Within r²SCAN+rVV10, MnAs₂O₆ in #162 is found to have a calculated energy band gap of 1.2 eV.
Within PBE, D022 Mn3Ga in I4/mmm is found to have a calculated energy band gap of 0.0 eV. Measurements on it find a band gap of 0 eV (tetragonal DO22, a metal, no gap).
Within GW (G₀W₀@PBE), NaCl-type potassium hydride is found to have a calculated energy band gap of 6.1 eV.
AlInO₃ in #167 (in the LaAlO₃ lattice) was studied in PBE, where its calculated energy band gap equals 1.4 eV.
Within PBE, W4MoCAs4 in P3m1 is found to have a calculated energy band gap of 0.0 eV.
Within RPBE, a free-standing 2D crystal of TiSTe (strained -1% along both in-plane axes) is found to have a calculated energy band gap of 0.0 eV.
Within PBE, InAlP2 in R3m (-2% biaxial strain in the (0001) plane) is found to have a calculated energy band gap of 1.1 eV. In experiments on Al0.5In0.5P (alloy, F-43m), the smallest direct gap is 2.61 eV (film, 6e+17 carriers per cm³, p-type cladding layer in laser structure, photoreflectance).
TiHfLaKO₆ in #216 (at 6 GPa) was studied in r²SCAN, where its calculated energy band gap equals 2.9 eV.
calcium hafnate in #221 (in the SrHfO₃ lattice) was studied in GW (G₀W₀@PBE), where its calculated energy band gap equals 4.9 eV.
rutile GeO2 in P42/mnm (at 10 GPa) was studied in r²SCAN+D3(BJ)-ATM, where its calculated energy band gap equals 3.1 eV. When GeO2 (rutile, P42/mnm) at ambient pressure is measured, the band gap is 4.68 eV (10 K, optical absorption).
SnPbSeTe in #123 ((001) in-plane biaxial strain of +1.2%) was studied in WC, where its calculated energy band gap equals 0.0 eV.
Within vdW-DF-cx, SnZnTe2 in P4mm is found to have a calculated energy band gap of 0.0 eV.
Within r²SCAN, zinc-blende beryllia ((111) in-plane biaxial strain of -0.8%) is found to have a calculated energy band gap of 7.8 eV. In experiments on unstrained BeO (P63mc), the band gap is 10.59 eV (ground-state structure, not zinc-blende).
Co4GeSi3 in R3 (+1.2% shear strain between [0001] and [11-20]) was studied in WC, where its calculated energy band gap equals 0.0 eV.
Ti₂Si in #166 was studied in PBE, where its calculated energy band gap equals 0.0 eV.
ZrPbO₂Se in #123 (at 5 GPa) was studied in HSE03, where its calculated energy band gap equals 1.3 eV.